{"formula": "Zr2TiCu", "sg": "P42/mmc", "xc": "PBEsol", "remark": "without LO-TO splitting", "ω_max(Γ) [1/cm]": 263}
{"formula": "Si2GeGa", "sg": "Cm", "xc": "r²SCAN", "DOS near EF (about ±0.2 eV) [states/eV per atom]": 0.216, "ħω_p (directional average) [eV]": 5.188, "(ρλ)_avg over directions [10⁻¹⁶ Ω m²]": 18.91}
{"formula": "PoGa2S4", "sg": "I4/m", "xc": "rVV10+SOC", "mean atomic volume [A^3/atom]": 25}
{"formula": "Ca2AsH", "sg": "P-3m1", "xc": "LAK", "calculated E_gap [eV]": 1.0}
{"formula": "Ga5In3N8", "sg": "P3m1", "xc": "r²SCAN+rVV10", "calculated E_gap [eV]": 0.7}
{"formula": "GaAl3N2As2", "sg": "Cmm2", "xc": "r²SCAN", "DOS near EF (about ±0.4 eV) [states/eV per atom]": 0.139}
{"formula": "Ag3AuTeSe", "sg": "R3", "xc": "PET-OMat-S (machine-learned potential)", "highest zone-center phonon frequency of the computed cell [1/cm]": 199.5, "E_mix (ref. Ag3AuSe2 and Ag3AuTe2, both R32) [meV/atom]": -2.514}
{"formula": "VCu2", "sg": "Cmcm", "case": "constrained to the VAu2 lattice", "xc": "HSEsol", "calculated E_gap [eV]": 0.0}
{"formula": "LaLu3N2Se2F2", "sg": "Cm", "xc": "r²SCAN+SOC", "E_mix (ref. La2NSeF and Lu2NSeF, both C2/m) [meV/atom]": 53.15}
{"formula": "TaNbRh4Al6", "sg": "I4/mmm", "xc": "r²SCAN+rVV10+SOC", "DOS near EF (about ±0.4 eV) [states/eV per atom]": 0.342, "E_mix (ref. NbRh2Al3 and TaRh2Al3, both P4/mmm) [meV/atom]": 2.673}
{"formula": "In3P2Sb", "sg": "P3m1", "case": "on the lattice of In3P2As", "xc": "PBEsol", "calculated E_gap [eV]": 0.0}
{"formula": "Ca2Sn3Al", "sg": "Cm", "xc": "LDA", "formation energy per atom [eV per atom]": -0.5}
{"formula": "SrLaPt2Zn2", "sg": "P-3m1", "xc": "BEEF-vdW", "lowest zone-center optical phonon frequency (negative if imaginary) [1/cm]": 49.45}
{"formula": "SiGe4C", "sg": "P3m1", "case": "[1-100] axis strained uniaxially by +0.75%", "xc": "GFN1-xTB (tight binding)", "remark": "without LO-TO splitting", "ω_max(Γ) [1/cm]": 528}
{"formula": "YNi2GeP", "sg": "I4mm", "xc": "PET-OMat-S (machine-learned potential)", "Voigt–Reuss–Hill shear modulus [GPa]": 60.92, "polycrystalline Young's modulus (Hill) [GPa]": 157.6, "elastic constant C11 [GPa]": 209.4, "elastic constant C12 [GPa]": 59.67, "elastic constant C13 [GPa]": 103.2, "elastic constant C33 [GPa]": 200.4}
{"formula": "Ir3Au", "sg": "R-3m", "case": "under biaxial strain of +2% in the (0001) plane, other dimensions fixed", "xc": "PBEsol", "remark": "without LO-TO splitting", "ω_max(Γ) [1/cm]": 195}
{"formula": "Mg4RhCu", "sg": "I422", "xc": "MS-B86bl", "remark": "doubtful: it includes the strain energy of another functional's geometry", "formation energy per atom [eV per atom]": -0.3}
{"formula": "Mg3Sc3Zn2Al", "sg": "P-62m", "xc": "LDA", "formation energy per atom [eV per atom]": -0.2}
{"formula": "chalcostibite CuSbS2", "sg": "Pnma", "case": "-2.4% axial strain along [010] at fixed cross-section", "xc": "HSE06", "calculated minimum direct band gap [eV]": 1.924, "elastic strain energy [meV/atom]": 4.035, "σ_uniaxial (tensile > 0) [GPa]": -2.643, "expt.": "unstrained CuSbS2 (orthorhombic chalcostibite, Pnma): smallest direct gap 1.41 eV (powder, UV-VIS-NIR diffuse reflectance)"}
{"formula": "GaAl5P3As3", "sg": "P3m1", "xc": "PBEsol", "lowest zone-center optical phonon frequency (negative if imaginary) [1/cm]": 44.57, "lattice thermal conductivity (κxx + κyy + κzz)/3 at 300 K [W m-1 K-1]": 33.31, "phonon thermal conductivity κph in the plane normal to c at 300 K [W m-1 K-1]": 39.78, "average lattice thermal conductivity of the isotopically pure crystal at 300 K [W m-1 K-1]": 33.52}
{"formula": "La3Ni2Au", "sg": "P4/mmm", "xc": "HSE06", "elastic constant C33 [GPa]": 108.9, "elastic constant C44 [GPa]": 8.87, "VRH Poisson's ratio": 0.386, "polycrystalline longitudinal elastic wave velocity vl [km/s]": 3.213, "polycrystalline transverse sound velocity [km/s]": 1.383, "Debye temperature derived from elastic moduli [K]": 161.8}
{"formula": "SrPbF6", "sg": "P312", "case": "constrained to the SrSnF6 lattice", "xc": "DD-r²SCANH", "calculated minimum direct band gap [eV]": 9.268}
{"formula": "PbGeTe4", "sg": "I422", "case": "+0.5% (001) biaxial strain", "xc": "MACE-MPA-0 (machine-learned potential)", "elastic strain energy [meV/atom]": 0.328, "mean in-plane normal stress in the tension-positive convention [GPa]": 0.335}
{"formula": "MgInGaTe4", "sg": "I-4", "xc": "r²SCAN", "formation energy per atom [eV per atom]": -0.6}